[PBEsol+SOC] Co2NiTa (P4/mmm): electronic density of states near the Fermi level (within about 0.2 eV) = 0.651 states/eV per atom, maximum site-projected spin moment = 0.390 Bohr magnetons, maximum absolute m_orb over all atomic sites = 0.019 Bohr magnetons
[r2SCAN] Mo2BaO5 (C2/m): mean distance between the Mo site and its first-shell neighbors = 2.029 Å
[HSE12s] BiOsSr2O6 (R-3): maximum site-projected spin moment = 2.312 Bohr magnetons
[PBEsol] Cd5S4Se (R3m), ε_biax = +1% in the (0001) plane, all other strains zero: m_e* = 0.09 mₑ
[BEEF-vdW] UPS (P4/nmm): volume = 20 Å³ per atom [experimental value: volume = 19.34 Å³/atom (diffraction)]
[r2SCAN] VSe (P63/mmc), under biaxial strain of -1% in the (0001) plane (remark: not the ground state): degree of spin polarisation around E_F = 42.20 %, maximum site-projected spin moment = 2.710 Bohr magnetons, E(ε) − E(0) = 1.851 meV per atom, average of the two in-plane principal stresses (tension taken as positive) = -1.560 GPa
[rVV10] C14H8N2Se3 (Pca21), pressurized to 2 GPa: m_e* = 2.47 mₑ
[r2SCAN] Lu4SrBa2O9 (R32), pressurized to 20 GPa: computed energy band gap = 3.6 eV
[PBEsol+DMFT] Ni7CoB4 (Amm2), ε_[001] = +2%, uniaxial: maximum long-time d-shell magnetic moment in the paramagnetic phase = 0.386 Bohr magnetons, largest instantaneous d-electron local moment = 1.461 Bohr magnetons, mass enhancement m*/m = 1.482
[vdW-DF-C09] AlPtCoTi (Pmma), ε_[010] = +0.75%, uniaxial: electronic density of states near the Fermi level (within about 0.2 eV) = 0.690 states/eV per atom
[HSE06] BeRb4AsP (Cm): volume = 38 Å³ per atom
[PBEsol] Cu3Ni4Co (P2/m), under biaxial strain of +1% in the (001) plane: total magnetic moment per atom = 0.4 μB per atom
[PBEsol] SnTi2N (P63/mmc), under biaxial strain of -1% in the (0001) plane: electronic density of states near the Fermi level (within about 0.2 eV) = 0.749 states/eV per atom, E(ε) − E(0) = 1.203 meV per atom, average of the two in-plane principal stresses (tension taken as positive) = -0.559 GPa
[PET-OMAD-S+D3(BJ) (machine-learned potential)] Cs2NaLaBr2Cl4 (I4/mmm): volume = 32 Å³ per atom
[LDA] Sn2Co3Sb (P4/mmm) (remark: doubtful: it includes the strain energy of another functional's geometry): ΔE_f = 0.2 eV atom⁻¹
[r2SCAN] In2GaB2N5 (Cm) (remark: doubtful): harmonic mean of the directional hole effective masses = 1.156 mₑ
[vdW-DF2] ScSi2 (Cmcm), shear strain of +4.5% between the [010] and [100] directions: electronic density of states near the Fermi level (within about 0.2 eV) = 0.403 states/eV per atom
[r2SCAN] AlPd8 (I4/mmm): volume = 15 Å³ per atom
[LAK] AlPO4 (P6222) (remark: doubtful: it includes the strain energy of another functional's geometry): ΔE_f = -2.9 eV atom⁻¹ [experimental value: AlPO4 (berlinite, P3121): formation enthalpy = -1733.4 kJ/mol (298.15 K)]
[r2SCAN] Cu2SnSe2Te (Imm2): ΔE_f = -0.3 eV atom⁻¹
[HSE06+D3(BJ)] C6H6N2O2Se (P-1): computed energy band gap = 3.4 eV
[HSEsol] α-Ta2C (remark: doubtful): ⟨v_F⟩ = 4.889 10⁵ m/s
[HSE06] BiCu6SbSe8 (Amm2), under biaxial strain of +3.6% in the (001) plane (remark: doubtful: the average over energy may be far from the value at the Fermi level itself, and can even change the other way): electronic density of states near the Fermi level (within about 0.4 eV) = 0.405 states/eV per atom
[LDA] MoTaSnS6 (P3m1), pressurized to 3 GPa: electronic density of states near the Fermi level (within about 0.2 eV) = 0.331 states/eV per atom
[PBEsol] Pt3GdGe (P4mm): total magnetic moment per atom = 1.4 μB per atom
[PET-OMat-S (machine-learned potential)] Sn4MgSe5 (R-3m): lowest q = 0 optical phonon frequency ν_opt (minus sign if imaginary) = 27.54 cm-1
[vdW-DF3-opt2] Te3Se4 (C2/m), pressurized to 4.5 GPa (remark: doubtful: it relaxed to a cell whose proportions differ from the given one's by over 8%): electronic density of states near the Fermi level (within about 0.2 eV) = 0.439 states/eV per atom
[G0W0+BSE] HgCa2O3 (P-3m1): binding energy of the first direct exciton = 0.493 eV
[revTPSS] Au4NbMg3 (P4/mmm), ε_biax = +2% in the (001) plane, all other strains zero: electronic density of states near the Fermi level (within about 0.2 eV) = 0.437 states/eV per atom
[r2SCAN] eta-Sn4Au (Ccce): maximum first-shell bond length around tin = 3.069 Å
[AM05] CsGeO6I (P312): lowest q = 0 optical phonon frequency ν_opt (minus sign if imaginary) = 54.40 cm-1
[PBEsol] PbGe2Si3N8 (Pm) (remark: doubtful): harmonic mean of the directional hole effective masses = 1.922 mₑ